intermetallic Ta₅WMn₄ in No. 123, at 12 GPa by WC => calculated bandgap energy 0.0 eV
Cd₆SSe₂Te₃ in No. 6 by HSE06@PBE => calculated bandgap energy 1.2 eV
CuGeO₃ in No. 14 by vdW-DF2 => calculated bandgap energy 0.0 eV; vs experimental value: CuGeO3 (orthorhombic chain germanate, Pmma): band gap 3.5 eV (optical absorption)
intermetallic Hf₅AlRh₄ in No. 123, at 1.5 GPa by BEEF-vdW => calculated bandgap energy 0.0 eV
antifluorite Mg₂Ge in No. 225, biaxially strained by +1% in the (111) plane by HSE06 => calculated bandgap energy 0.5 eV; vs experimental value: unstrained Mg2Ge (Fm-3m): band gap 0.55 eV (polycrystal, thermal gap, extrapolated to 0 K)
zinc aluminum gallium oxide Zn₄AlGaO₇ in No. 194, biaxially strained by +1.5% in the (0001) plane by TASK => calculated bandgap energy 2.7 eV
Y₆PbGe₃Si₄ in No. 1 by mBEEF => calculated bandgap energy 0.0 eV
Cd4MgHgSe4Te2 in Pmm2, at 6 GPa by PBEsol => calculated bandgap energy 0.5 eV
strontium chromium tantalum oxide Sr₂CrTaO₆ in No. 127 by GW (G₀W₀@r2SCAN) (remark: not the ground state) => calculated bandgap energy 1.4 eV
ScCu2Zn in Pm-3m by r2SCAN => calculated bandgap energy 0.0 eV
AlB2-type CrB₂, uniaxial [0001] strain of +1% by rVV10 => calculated bandgap energy 0.0 eV; vs experimental value: unstrained CrB2 (P6/mmm): band gap 0 eV (a metal, no gap)
GeO2 in C2/m, +0.5% uniaxial strain along [001] by r2SCAN => calculated bandgap energy 4.4 eV; vs experimental value: unstrained GeO2 (rutile, P42/mnm): band gap 4.68 eV